DFT results

CsAuO (I4/mmm)
functional: DFT (PBEsol)
cell volume per atom: 26.1 A^3/atom
measured: volume 26.54 Å³/atom (diffraction)

Mg4La4ZnCd3In4 (P-43m)
functional: DFT (r2SCAN)
cell volume per atom: 25.7 A^3/atom

EuIr2Si2 (I4/mmm)
functional: DFT (PBEsol)
cell volume per atom: 16.7 A^3/atom
measured: volume 16.78 Å³/atom (diffraction)

KSmTe2 (R-3m)
functional: DFT (PBEsol)
cell volume per atom: 36.1 A^3/atom

LaCoO3 (Pnma)
functional: DFT (PBEsol)
cell volume per atom: 10.8 A^3/atom
measured: LaCoO3 (Pm-3m): volume 11.15 Å³/atom (diffraction)

Sc3In2Te6 (C2/m)
functional: DFT (r2SCAN)
cell volume per atom: 31.5 A^3/atom

Ga2AlAsTe3 (Cm)
functional: MACE-MPA-0 (machine-learned potential)
cell volume per atom: 29.7 A^3/atom

Au3InGaSb (P21/m)
functional: DFT (r2SCAN)
cell volume per atom: 20.6 A^3/atom

AlIn2GaN4 (I-4)
functional: DFT (PBEsol)
cell volume per atom: 13.0 A^3/atom

Na2CO3 (P63/mmc)
functional: DFT (r2SCAN)
cell volume per atom: 12.0 A^3/atom
measured: Na2CO3 (C2/m): volume 11.39 Å³/atom (110 K, diffraction)

Cs3Rb2CuSb2 (R-3m)
functional: r2SCAN+D3(BJ)-ATM+SOC
cell volume per atom: 41.2 A^3/atom

CsRbGeCl3Br (Amm2)
functional: DFT (PBEsol)
cell volume per atom: 32.9 A^3/atom